First-principles data

LaBiSbO6 (space group P2/c) | r2SCAN+rVV10 | crystallographic density D_x: 6.92 g/cm3 | energy relative to competing phases: 84 meV atom⁻¹ | atomization energy per atom: 5.03 eV atom⁻¹
hexagonal Ir2Si3 (iridium silicide) (space group P63/mmc, no. 194) | r²SCAN | crystallographic density D_x: 10.24 g/cm3 | energy relative to competing phases: 111 meV atom⁻¹ | atomization energy per atom: 6.22 eV atom⁻¹ | DOS(E_F): 0.29 per eV per atom
α-alumina | HSE | B (HSE06): 258 GPa | elastic shear modulus μ at the HSE06 level: 164 GPa | HSE06 Young's modulus: 406 GPa [lab value: bulk modulus = 250 GPa (corundum), shear modulus = 162 GPa (isotropic average), Young's modulus = 400 GPa (corundum, ceramic, sintered)]
triclinic Li2B3H11 (space group P1, no. 1) | r²SCAN | incompressibility: 13 GPa
LiHgO (space group I4/mmm) | the RPA on formation and cohesion (on r2SCAN's orbitals) | RPA energy of formation ΔE_f: -1.19 eV atom⁻¹ | RPA cohesive energy: 2.62 eV atom⁻¹
Ti5Si3 (space group P63/mcm) | r²SCAN | magnetic moment: 0.0 μB per atom
NbOF (space group P21/c), no spin | r²SCAN | theoretical minimum direct band gap: 1.27 eV
monoclinic Sn2MoO4 (tin molybdenum oxide) (space group P21/c, no. 14) | HSE06+D3 | formation energy: -1.5 eV atom⁻¹
BiOsTcO6 (space group P-31c) | r²SCAN | V/N: 13 A^3/atom
Cu2Be7O9 (space group P-4b2) | r2SCAN+U | crystallographic density D_x: 4.15 g/cm3 | energy relative to competing phases: 48 meV atom⁻¹
hexagonal ErFe3B2 (erbium iron boride) (space group P6/mmm, no. 191) | r²SCAN (remark: 4f moments left out) | magnetic moment: 0.0 μB per atom
BaHfSe3 (space group Pnma) | r2SCAN+rVV10 | crystallographic density D_x: 6.65 g/cm3 | atomization energy per atom: 5.32 eV atom⁻¹
cubic Mn2Ge (manganese germanide) (space group Fm-3m, no. 225) | r²SCAN | largest atomic magnetic moment: 3.98 Bohr magnetons | μ_0M_s: 0.00 T | energetic preference for ferromagnetism over the lowest-lying alternative ordering: -265 meV per magnetic atom
tetragonal Ir6SrBaNaKGe6 (space group P4mm, no. 99) | r²SCAN | shear modulus: 37 GPa | Young's modulus (Y): 91 GPa
hexagonal Ga7C (gallium carbide) (space group P63/mmc, no. 194) | r²SCAN | crystallographic density D_x: 5.97 g/cm3 | energy relative to competing phases: 277 meV atom⁻¹ | atomization energy per atom: 3.16 eV atom⁻¹ | DOS(E_F): 0.29 per eV per atom
HfPdGe (space group F-43m) | r²SCAN | magnetic moment: 0.0 μB per atom
rhombohedral Mn-Co-Ir compound Mn3CoIr24 (space group R-3m, no. 166) | r²SCAN (remark: the magnetic order is undecided) | largest atomic magnetic moment: 3.47 Bohr magnetons | μ_0M_s: 0.00 T | unsigned degree of spin polarisation at E_F: 0.00 % | energetic preference for ferromagnetism over the lowest-lying alternative ordering: -116 meV per magnetic atom
orthorhombic W-Fe compound WFe (space group Cmmm, no. 65) | r2SCAN with spin-orbit coupling in second variation | orbital magnetic moment of the most magnetic atom (r2SCAN): 0.058 Bohr magnetons
rhombohedral boron oxide (space group R-3c, no. 167) | HSE | theoretical minimum direct band gap: 7.00 eV
LiInPo2 (space group I-42d) | r2SCAN+rVV10 | crystallographic density D_x: 6.31 g/cm3 | energy relative to competing phases: -2 meV atom⁻¹ | atomization energy per atom: 2.82 eV atom⁻¹
hexagonal FeGa3O6 (iron gallium oxide) (space group P-6m2, no. 187) | PBE0 | theoretical bandgap energy: 3.9 eV [lab value: Ga1.5Fe0.5O3 (alloy, C2/m): band gap = 2.78 eV (film, doped, optical transmission)]
tetragonal Cu2GaAlS4 (copper gallium aluminum sulfide) (space group I-42m, no. 121) | r2SCAN, from the elastic constants | polycrystalline longitudinal sound velocity: 5.93 km s⁻¹ | transverse elastic wave velocity v_t of the polycrystalline material: 3.11 km s⁻¹ | elastic Debye temperature: 388 K
monoclinic MgAlSb (magnesium aluminum antimonide) (space group Cm, no. 8) | r2SCAN+rVV10 | V/N: 25 A^3/atom
monoclinic PtGeO3 (space group Pm, no. 6) | r²SCAN | formation energy: -1.2 eV atom⁻¹